Computed values

- KFe2Se3 [#63]: GGA-PBEsol density of states within about 0.4 eV of the Fermi level 0.700 states/eV per atom, spin polarisation near the Fermi level -5.55 %, largest spin moment on one atom 0.158 μB [experiment: ordered moment = 2.1 μB (for Fe, 5 K, neutron powder diffraction)]
- Ba2V5O9 [#123]: AM05 density of states within about 0.4 eV of the Fermi level 0.401 states/eV per atom